{"compound": "Ga5Al5C6N2", "space_group": "P3m1", "method": "PET-OMat-S (machine-learned potential)", "E_f [eV/atom]": -0.05}
{"compound": "Ga2NAs", "space_group": "P3m1", "method": "SCAN", "density of states within about 0.2 eV of the Fermi energy [states/eV per atom]": 0.115}
{"compound": "cubic LiCo₃C", "space_group": "Pm3̄m", "method": "DFT (PBEsol)", "density of states within about 0.2 eV of the Fermi energy [states/eV per atom]": 1.028, "spin polarization near EF [%]": -81.25, "maximum atom-resolved spin moment [μ_B]": 0.737}
{"compound": "Ge2TeS", "space_group": "P4/mmm", "method": "rev-vdW-DF2", "compression modulus [GPa]": 54}
{"compound": "cinnabar-type CdTe", "system": "-3% (101̄0) biaxial strain", "method": "bond-order (force field)", "mean atomic volume [Å³/atom]": 29.6, "observed": "unstrained CdTe (F-43m): volume = 34.01 Å³/atom (diffraction)"}
{"compound": "cubic CsPbCl₃", "method": "PW91", "hole effective mass (harmonic mean over directions) [m₀]": 0.224}
{"compound": "rhombohedral Cd₂I₃Cl", "space_group": "R3̄m", "system": "+1.6% biaxial strain in (0001), no Poisson relaxation", "method": "PBEsol+D3(BJ)", "remark": "doubtful", "hole effective mass (harmonic mean over directions) [m₀]": 0.691}
{"compound": "rocksalt VN", "space_group": "Fm3̄m", "method": "DFT (r2SCAN)", "mean atomic volume [Å³/atom]": 8.7, "observed": "volume = 8.79 Å³/atom (diffraction)"}
{"compound": "alpha-quartz GeO₂", "method": "DFT (LDA)", "softest optical mode frequency at q = 0 (negative if unstable) [cm-1]": 123.2, "relative permittivity εr (electronic contribution, averaged over directions)": 3.240, "isotropically averaged refractive index n(λ → ∞)": 1.800, "double refraction (ne − no)": 0.035, "observed": "refractive index = 1.735 (quartz), size of the birefringence = 0.04 (hexagonal); GeO2 (P42/mnm): electronic permittivity = 4.4 (along c)"}
{"compound": "SnZnSSe", "system": "atomically thin sheet", "method": "LAK", "computed direct gap Eg,dir [eV]": 1.044}
{"compound": "α-quartz SiO₂", "system": "uniaxial strain ε = -1% along [0001]", "method": "non-SCC DFTB (tight binding)", "mean atomic volume [Å³/atom]": 12.2, "observed": "unstrained SiO2 (P3221): volume = 13.03 Å³/atom (diffraction)"}
{"compound": "tetragonal Bi₂O₂Se", "space_group": "I4/mmm", "system": "+1.2% (110) biaxial strain", "method": "HSE06@PBE", "computed band gap [eV]": 1.16}
{"compound": "CaNb2O6", "space_group": "Pbcn", "system": "+1.5% biaxial strain in the (001) plane, other dimensions held", "method": "DFT (PBE)", "computed direct gap Eg,dir [eV]": 3.905}
{"compound": "AuCuAl4", "space_group": "I422", "system": "+1% uniaxial strain along [001]", "method": "EAM (force field)", "mean atomic volume [Å³/atom]": 17.3}
{"compound": "ZrMn2", "space_group": "P63/mmc", "system": "on the lattice of TiMn2", "method": "RPBE", "density of states within about 0.4 eV of the Fermi energy [states/eV per atom]": 1.294}
{"compound": "NaAgB2S4", "space_group": "I422", "method": "HSE06@PBE", "computed direct gap Eg,dir [eV]": 2.972}
{"compound": "cubic Ti₃ScN", "space_group": "Pm3̄m", "system": "under an applied pressure of 1.5 GPa", "method": "DFT (PBEsol)", "length of lattice vector a [Å]": 4.187, "mass density [g cm⁻³]": 4.582, "nearest-neighbor distance averaged over all atoms [Å]": 2.267}
{"compound": "monoclinic Hg₅Se₂Te₃", "space_group": "Cm", "method": "PET-OMAD-S (machine-learned potential)", "compression modulus [GPa]": 43}
{"compound": "monoclinic IrPt₇Si₈", "space_group": "Pm", "system": "-3% (100) biaxial strain", "method": "MACE-MPA-0 (machine-learned potential)", "ΔE vs. the undeformed cell [meV/atom]": 30.26, "direction-averaged in-plane stress σip (positive for tension) [GPa]": -10.77}
{"compound": "hexagonal CdS", "space_group": "P6₃mc", "system": "at the lattice parameters of CdSe", "method": "HSEsol", "computed band gap [eV]": 1.64, "observed": "unstrained CdS (wurtzite, P63mc): band gap = 2.42 eV (at Γ)"}
{"compound": "tetragonal CoPtAl₂", "space_group": "P4/mmm", "method": "DFT (PBEsol)", "softest optical mode frequency at q = 0 (negative if unstable) [cm-1]": 126.9}
{"compound": "orthorhombic MoIrCoNi", "space_group": "Pmmm", "method": "SevenNet-l3i5 (machine-learned potential)", "remark": "without LO-TO splitting", "top zone-centre optical mode [cm-1]": 253}
{"compound": "monoclinic Mn₂GeMoO₇", "space_group": "Cm", "method": "PBE+U", "total magnetic moment per atom [μ_B/atom]": 0.91}
{"compound": "rhombohedral Li₄NCl", "space_group": "R3̄m", "system": "-3% (0001) biaxial strain", "method": "DFT (PBEsol)", "ΔE vs. the undeformed cell [meV/atom]": 9.586, "direction-averaged in-plane stress σip (positive for tension) [GPa]": -4.020}
{"compound": "cubic PbCrO₃", "space_group": "Pm3̄m", "method": "DFT (PBEsol)", "remark": "not the ground state", "density of states within about 0.2 eV of the Fermi energy [states/eV per atom]": 0.602, "spin polarization near EF [%]": 99.87, "maximum atom-resolved spin moment [μ_B]": 1.836, "observed": "ordered moment = 1.9 μB (for Cr, neutron diffraction)"}
{"compound": "rhombohedral InAlN₂", "space_group": "R3m", "system": "uniaxial strain ε = +1.6% along [0001]", "method": "DFT (PBE)", "hole effective mass (harmonic mean over directions) [m₀]": 0.253, "ΔE vs. the undeformed cell [meV/atom]": 3.022, "uniaxial normal stress (compression negative) [GPa]": 4.669}
{"compound": "orthorhombic ScTaO₄", "space_group": "Cmmm", "system": "+1.6% (001) biaxial strain", "method": "DFT (PBEsol)", "direction-averaged in-plane stress σip (positive for tension) [GPa]": 5.401}
{"compound": "cubic ThO₂", "method": "DFT (PBEsol)", "softest optical mode frequency at q = 0 (negative if unstable) [cm-1]": 282.9, "relative permittivity εr (electronic contribution, averaged over directions)": 4.879, "isotropically averaged refractive index n(λ → ∞)": 2.209, "double refraction (ne − no)": 0.000, "observed": "electronic permittivity = 4.7 (295 K, infrared ellipsometry), refractive index = 2.105 (at 589.3 nm, quoted from Ellis and Lindstrom)"}
{"compound": "wurtzite GaSb", "method": "DFT (LDA)", "mean atomic volume [Å³/atom]": 27.7}
{"compound": "Pb3HfTi2O9", "space_group": "Cmmm", "method": "BLYP", "E_f [eV/atom]": -2.54}
{"compound": "rutile TiO2", "space_group": "P42/mnm", "system": "+2% uniaxial strain along [001], other dimensions held", "method": "hybrid DFT (HSE06)", "computed direct gap Eg,dir [eV]": 3.261, "observed": "unstrained TiO2 (rutile, P42/mnm): smallest direct gap = 3.2 eV"}
{"compound": "tetragonal BaZnBiF", "space_group": "P4/nmm", "method": "PBEsol+D3(BJ)", "mean atomic volume [Å³/atom]": 23.2}